First-principles data

TlBiCdF6 in P-6 was studied in HSE06 hybrid DFT, where its heat of formation equals -2.2 eV per atom.
Within r2SCAN+rVV10, Au2 Lu5 Te2 in Cmce is found to have a density ρ of 11.23 g cm⁻³, a signed distance to the hull of all other phases (positive above) of -38 meV atom⁻¹, an E$_{coh}$ of 5.03 eV per atom and a DOS at E$_F$ of 0.76 per eV per atom.
Within a learned potential, harmonic, on a structure that the potential relaxed and DFT didn't, Cu2 Li1 O4 V1 in Pmn2$_1$ is found to have a lowest Γ-point optical phonon frequency from a machine-learned potential (negative if imaginary) of 45 cm^-1, a maximum phonon frequency at Γ from a machine-learned interatomic potential (no NAC) of 779 cm^-1, a minimum phonon frequency over cell-doubling q-points with a machine-learned interatomic potential (negative values denote imaginary frequencies) of 35 cm^-1, a frequency of the most unstable phonon mode with a machine-learned interatomic potential (negative, or 0 if all modes are stable) of 0 cm^-1, a MLIP maximum phonon frequency of 836 cm^-1 and a MLIP-predicted mean phonon wavenumber of 333 cm^-1.
Within DFT (PBE), C1b MnAuSb is found to have a heat of formation of 0.1 eV per atom.
Sr3Ir4Zn8 in I4/mmm was studied in DFT (PBE), where its V/N equals 20 A^3/atom.
MgZn2-type YbMg$_2$ was studied in r2SCAN meta-GGA, where its density ρ equals 4.57 g cm⁻³, its signed distance to the hull of all other phases (positive above) equals -48 meV atom⁻¹, its E$_{coh}$ equals 1.94 eV per atom and its DOS at E$_F$ equals 0.93 per eV per atom.
Within r2SCAN+U, Na$_2$NiFeF$_7$ weberite is found to have a maximum local magnetic moment of 4.08 μ_B, a μ$_{0M}$ of 0.25 T and a magnetic energy difference ΔE = E$_{other}$ − E$_{FM}$ (lowest-energy other order) of -40 meV per magnetic atom. In experiments on it, the ordered moment is 4.93 μB (for Fe, 4.2 K, neutron powder diffraction) and the saturation moment per atom is 0.136 μB (weberite, 4.2 K).
Within r2SCAN meta-GGA, At1 F6 Tl1 in R$\bar{3}$ is found to have a density ρ of 6.37 g cm⁻³ and a signed distance to the hull of all other phases (positive above) of -65 meV atom⁻¹.
Within r2SCAN+rVV10, Y2Br3 in C2/m is found to have a signed distance to the hull of all other phases (positive above) of -14 meV atom⁻¹.
Within HSE06 hybrid DFT, O5 Rb1 Sc3 in P$\bar{6}$m2 is found to have a calculated band gap E$_g$ of 4.7 eV.
Within DFT-LDA, uranic oxide in Pm$\bar{3}$m is found to have a calculated smallest direct band-gap energy E$_g$,dir of 1.86 eV. As measured, UO3 (P21) has a band gap of 2.17 eV (experimental value quoted from Idriss).
Within DFT (PBE), Pd1 Tb1 Zn1 in P$\bar{6}$2m is found to have a bulk modulus B$_0$ of 88 GPa.